According to HSE, La2Zr2O7 in Cmc21 has a calculated E_gap of 5.39 eV.
According to DD-RSH-CAM with spin-orbit coupling, Sc6WO12 (scandium tungsten oxide) in R-3 has a calculated minimum direct energy gap less the fundamental gap with the dielectric-dependent range-separated hybrid DD-RSH-CAM of 0.07 eV.
According to r2SCAN, against HSE06's band edges, cobalt on the vanadium site in scheelite-type yttrium vanadate in I41/a has a donor transition level below the conduction band minimum of 3.52 eV, an acceptor level above the VBM of 1.64 eV and a depth ΔE of the deepest defect level from the closer of Ec and Ev of 1.64 eV.
According to HSE, iron monoxide in C2/m has a calculated E_gap of 2.29 eV.
According to HSE, Sr3ZnON2 in P4/mmm has a V/N of 18.4 Å³/atom.
At the r2SCAN+rVV10 level, intermetallic NaBa3In in Cmcm shows a V/N of 45.9 Å³/atom.
According to HSE, Sr2CaWO6 (strontium calcium tungsten oxide) in P21/c has a calculated smallest valence-to-conduction band separation at the same k-point of 4.75 eV, a calculated band gap including spin-orbit coupling of 4.66 eV, a crystal density of 5.94 g/cm³ and an E_hull (compound itself excluded from the hull) of -36 meV/atom. In the lab, it shows a band gap of 3.6 eV (powder, diffuse reflectance) and an optical gap of 3.6 eV (at room temperature, from the onset of optical absorption).
At the GGA-PBEsol level, PtGe64 (platinum germanide) in R-3m shows a total magnetic moment per atom of 0.00 Bohr magnetons per atom.
According to HSE, LaHBrF in R-3m has a formation energy per atom of -2.44 eV per atom.
At the r2SCAN+rVV10 level, a neutral sulfur-site vacancy in Sc2SnS (scandium tin sulfide) in R-3m (S-rich) shows an energy of formation of 4.96 eV.
At the r²SCAN level, Mg2HgZnS4 (magnesium mercury zinc sulfide) in I-42m shows a bulk modulus K of 63 GPa.
At the RPBE level, intermetallic Ti2Sn3 in Cmce (remark: −1.43 eV and −0.50 eV on other faces) shows a ΔE_N (RPBE) of -1.48 eV.